First-principles data

| Compound | Space group | System | Theory | Remark | Result | expt. |
|---|---|---|---|---|---|---|
| AlCCr₂ MAX phase | P6₃/mmc | - | r2SCAN | - | ρ 5.26 g/cm³; decomposition energy (negative if stable) -14 meV per atom; cohesive energy 4.67 eV/atom; DOS at the Fermi level 0.44 per eV per atom | density = 5.24 g/cm³ (211 MAX phase) |
| Sc₂Te | Pnma | - | r2SCAN+rVV10, for the best-conducting or the mean polarisation | above a zero of ε1 at 0.65 eV that is too damped to count | energy of the lowest-lying plasmon mode for the most conducting or the mean polarization 15.98 eV | - |
| AgAsCu₂Te₄ | I4̄2m | - | r2SCAN | - | r2SCAN BTE mean free path Λ_50 at 50% thermal conductivity accumulation at 300 K 46.6 nm; four-phonon scattering fraction for heat-carrying modes at 300 K from the Boltzmann transport equation with r2SCAN 20.0 % | - |
| anatase (O₂Ti) | - | - | DD-r2SCANH | - | smallest vertical gap relative to the band gap E_g, both from DD-r2SCANH 0.35 eV | - |
| Cu₂Ge₃Pr₂ | Cmcm | - | r2SCAN | - | G-modulus 53 GPa; E 134 GPa | - |
| Gd2SiO5 | P21/c | - | HSE06 | - | computed smallest direct band-gap energy E_g,dir 6.60 eV | band gap = 5.95 eV |
| chalcopyrite CuAlS2 | I-42d | - | HSE06 | without LO-TO splitting | highest optical phonon frequency at Γ 444 1/cm | highest zone-centre phonon = 446 cm⁻¹ (single crystal, 300 K, Raman scattering) |
| LaN₃V | P2₁/c | temperature: 900, bands: hse06, carriers: electrons, doping: 19 | AMSET without the carriers' screening of phonons (r2SCAN's bands fitted to HSE06's, with spin-orbit coupling) | - | AMSET electron drift mobility at T = 900 K 1 cm²/(V s); μ_e (AMSET, 900 K, second-best axis) 1 cm²/(V s); POP share of the total electron scattering rate at 900 K (pure crystal) 96 %; polar optical phonon scattering rate of electrons in the pure crystal at 900 K 656.3 per ps; μ_n from AMSET at 900 K and 10¹⁹ electrons/cm³ 1 cm²/(V s); σ (AMSET, n_e = 10¹⁹ cm⁻³, T = 900 K) 1 S/cm | - |
| Th3Au | Cmcm | (023) surface | r2SCAN+rVV10 | - | E_surf 1.42 J m-2 | - |
| fergusonite LuO₄Ta | C2/c | - | HSE06 | - | total magnetic moment per atom 0.00 Bohr magnetons per atom | - |
| N₄NbZr₄ | I4/m | - | anisotropic Eliashberg theory in r2SCAN | - | T_c (anisotropic Eliashberg, r2SCAN, any SOC correction included) 2.1 K | - |
| CsO₆SbTe(101) surface | Imma | - | r2SCAN | - | E_surf 0.99 J m-2 | - |
| RbS₃Sb | P2₁ | - | r2SCAN+rVV10 | - | ρ 3.44 g/cm³; decomposition energy (negative if stable) 40 meV per atom; cohesive energy 3.23 eV/atom | - |
| Sc3PtAl3Si2 | P-62m | - | r2SCAN | - | bulk modulus B_0 119 GPa | - |
| O₆Sr₂TaY | P2₁/c | - | HSE06 | - | computed smallest direct band-gap energy E_g,dir 5.56 eV | band gap = 4.7 eV (powder, diffuse reflectance) |
| SbSiTe₃ | R3̄ | - | vdW-DF-cx | - | computed band gap E_g 0.31 eV | band gap = 0.6 eV (powder, optical absorption edge) |
| Mn₃Si(101) surface | I4̄ | - | r2SCAN | - | E_surf 1.70 J m-2 | - |
| Na2[B(OH)4]Cl | P4/nmm | - | r2SCAN+rVV10 | - | ρ 2.17 g/cm³; decomposition energy (negative if stable) -4 meV per atom; cohesive energy 4.29 eV/atom | density = 2.08 g/cm³ (teepleite) |
| Ti3NiAl2N | Fd-3m | - | r2SCAN, for the best-conducting or the mean polarisation | above a zero of ε1 at 1.22 eV that is too damped to count | energy of the lowest-lying plasmon mode for the most conducting or the mean polarization 17.87 eV | - |
| NV₈ | P4₂/mnm | - | Meep, on r2SCAN | - | photomask dense-line image contrast 91.6 %; mask ΔBF between two pitches 13.0 nm | - |
| PbFCl-type OSZr | - | temperature: 300 | Boltzmann equation in the hybrid HSE06 | - | mean phonon thermal conductivity at 300 K from Boltzmann transport with the HSE06 hybrid functional 17.20 W/(m·K); lattice thermal conductivity along the least conductive direction at 300 K (BTE, HSE06) 11.31 W/(m·K); ratio of maximum to minimum directional lattice thermal conductivity at 300 K from the Boltzmann transport equation with HSE06 1.78; phonon ⟨Γ/ω⟩ at 300 K (HSE06, BTE) 0.91 %; HSE06 BTE fraction of phonon thermal conductivity arising from intermode tunneling at 300 K 1.31 % | - |
| GdI₆K₂Tl | R3 | - | r2SCAN+rVV10, at 0 K, by one route | - | spontaneous polarisation 0.8 μC/cm2 | - |
| double perovskite La₂NiO₆Pt | - | gap: own | Meep, on r2SCAN | - | mask ΔBF between two pitches 14.7 nm; photomask dense-line image contrast 99.9 % | - |
| SeTeZn₂ | R3m | - | r2SCAN | - | computed smallest direct band-gap energy E_g,dir 1.04 eV | ZnSe0.5Te0.5 (alloy, F-43m): band gap = 2.3 eV |
| TbFe6Al6 | Immm | - | r2SCAN+DMFT at 600 K with a fixed double counting | - | change in resistivity ρ on lowering the assumed scattering rate from Γ to Γ/10 7 %; paramagnetic-state power factor at 600 K from dynamical mean-field theory 0.0 μW/(cm K²); κ_e(600 K) from paramagnetic DMFT 10.5 W/(m·K) | - |
| BaO₃Pb | Imma | - | HSE06 | - | computed band gap E_g 0.50 eV | - |
| AsCa₄OSb | I4mm | - | rev-vdW-DF2 | - | total magnetic moment per atom 0.00 Bohr magnetons per atom | - |
| Ca₂PrZn | I4/mmm | - | r2SCAN+rVV10 | - | bulk modulus B_0 30 GPa | - |
| CuPt-ordered Ga2AsP | R3m | - | HSE06+D3 | - | electronic part of the relative permittivity (ε_el) 9.55; frequency of the lowest-lying optic mode at the zone centre 71 1/cm; max. Gamma-point phonon frequency (incl. LO/TO splitting) 397 1/cm | - |
| Co₂Ge₃ | C2/c | - | r2SCAN | - | computed band gap E_g 0.00 eV | - |
| BiMoO₆Sb | C2 | - | HSE06 | - | formation energy per atom -1.54 eV/atom | - |
| Se₂Te | C2 | - | an independent-particle absorption spectrum (r2SCAN, shifted to HSE06's gap) | - | computed absorption onset offset E_onset − E_g 0.06 eV; Δn(589 nm) 0.486; refractive index n (λ = 589 nm) 5.73 | - |